{"formula": "niobium monocarbide", "sg": "P-6m2, No. 187", "xc": "SevenNet-l3i5 (machine-learned potential)", "cell volume per atom [Å3/atom]": 12, "lab value": "NbC (Fm-3m): volume = 11.16 Å³/atom (diffraction)"}
{"formula": "ZrCoSi", "sg": "Cmcm", "xc": "SevenNet-l3i5 (machine-learned potential)", "cell volume per atom [Å3/atom]": 15}
{"formula": "ZrSnS4", "sg": "P21/m, No. 11", "xc": "MACE-MPA-0+D3(BJ) (machine-learned potential)", "cell volume per atom [Å3/atom]": 22}
{"formula": "Ga4Al2PSb4As", "sg": "P1, No. 1", "xc": "DFT (PBEsol)", "cell volume per atom [Å3/atom]": 26}